First-principles data

Within DFT-PBEsol, ordered In0.5Ga0.5N (P-4m2) is found to have an atomic volume of 13.3 Å³/atom.
Within SevenNet-l3i5 (machine-learned potential), NiCu (P-3m1) is found to have an atomic volume of 11.3 Å³/atom.
Al2O3 (P-4m2) was studied in DFT-r2SCAN, where its atomic volume equals 10.1 Å³/atom. As measured, Al2O3 (R-3c) has a volume of 8.49 Å³/atom (298 K, diffraction).
Li2NiCo3O8 (R3m) (at 1.5 GPa) was studied in DFT-PBE, where its atomic volume equals 9.2 Å³/atom.
MgSiO3 (C2/m) (+3% biaxial strain in the (100) plane) was studied in MACE-MPA-0 (machine-learned potential), where its atomic volume equals 10.7 Å³/atom. Experimentally, unstrained MgSiO3 (Pbca) has a volume of 10.42 Å³/atom (diffraction).
Within MACE-MPA-0 (machine-learned potential), HfSn2GeO8 (Cmm2) is found to have an atomic volume of 11.8 Å³/atom.
GaAlN2 (Cm) was studied in PET-MAD-S 1.6 (machine-learned potential), where its atomic volume equals 10.9 Å³/atom.
MgHg2O3 (Cmc21) was studied in AM05, where its atomic volume equals 15.1 Å³/atom.
Hf4Ti3N7 (R-3m) (+4.5% uniaxial strain along [0001]) was studied in DFT-PBEsol, where its atomic volume equals 10.7 Å³/atom.
Within DFT-r2SCAN, Mo is found to have an atomic volume of 15.7 Å³/atom. Experimentally, it has a volume of 15.57 Å³/atom (diffraction).
karrooite (MgTi2O5) (Cmcm) (-1% biaxial strain in the (001) plane) was studied in GFN1-xTB (tight binding), where its atomic volume equals 9.8 Å³/atom. Measurements on unstrained MgTi2O5 (Cmcm) find a volume of 11.37 Å³/atom (diffraction).
In2AlP2As (P3m1) was studied in DFT-PBE, where its atomic volume equals 25.4 Å³/atom.
cinnabar-type HgSe (P3221) was studied in PBE+D3(BJ), where its atomic volume equals 25.9 Å³/atom. As measured, HgSe (F-43m) has a volume of 28.07 Å³/atom (diffraction).
ScInSi2O7 (C2) (+1% uniaxial strain along [010]) was studied in DFT-PBE, where its atomic volume equals 12.2 Å³/atom.
HfZr3Ti2N6 (Cm) was studied in DFT-PBEsol, where its atomic volume equals 11.0 Å³/atom.
ordered Sn0.25Si0.25Ge0.5 (R3m) (+1.6% biaxial strain in the (0001) plane) was studied in MACE-MPA-0 (machine-learned potential), where its atomic volume equals 25.8 Å³/atom.
Within GFN1-xTB (tight binding), SnSiGe8C2 (Cm) (+1.6% biaxial strain in the (010) plane) is found to have an atomic volume of 20.4 Å³/atom.
Within DFT-PBEsol, ZnSiO3 (Pnma) is found to have an atomic volume of 8.3 Å³/atom. Experimentally, ZnSiO3 (C2/c) has a volume of 11.05 Å³/atom (diffraction).
Within DFT-PBE, CoPtSi2 (P21) is found to have an atomic volume of 12.8 Å³/atom.
Within DFT-PBE, NaCl-type YAs is found to have an atomic volume of 24.7 Å³/atom. Measurements on YAs (Fm-3m) find a volume of 24.21 Å³/atom (diffraction).
Within DFT-PBE, Rb2GeS3 (C2/m) (+1% biaxial strain in the (100) plane) is found to have an atomic volume of 32.8 Å³/atom. Experiment gives unstrained Rb2GeS3 (C2/m) a volume of 30.40 Å³/atom (296 K, diffraction).
Within DFT-r2SCAN, Pb2ZrSnO6 (Fm-3m) is found to have an atomic volume of 13.9 Å³/atom.
Within PET-OMat-S (machine-learned potential), YReFe2Si2 (Cmmm) is found to have an atomic volume of 14.9 Å³/atom.
Within PET-OMat-S (machine-learned potential), γ-TiAl is found to have an atomic volume of 16.2 Å³/atom.
Pt2BeAg (Fm-3m) was studied in DFT-PBEsol, where its atomic volume equals 13.9 Å³/atom.
Within GFN1-xTB (tight binding), In3AlP4 (R3m) is found to have an atomic volume of 25.1 Å³/atom.
Within DFT-PBE, Pd3Ir (Pm-3m) is found to have an atomic volume of 15.0 Å³/atom.
Within SevenNet-l3i5 (machine-learned potential), TiAlSb2 (P-4m2) is found to have an atomic volume of 30.9 Å³/atom.
Pt2GaBi (Pmmn) (-3% biaxial strain in the (001) plane) was studied in rev-vdW-DF2 (remark: doubtful: the cell isn't fully relaxed), where its atomic volume equals 20.3 Å³/atom.
LaScIn2O6 (P-3m1) was studied in DFT-PBEsol, where its atomic volume equals 14.2 Å³/atom.
CaZn2O3 (P3m1) was studied in SevenNet-0 (machine-learned potential), where its atomic volume equals 14.1 Å³/atom.
Within DFT-PBEsol, Ti2CN (Pmmm) (P4/mmm order) is found to have an atomic volume of 9.6 Å³/atom.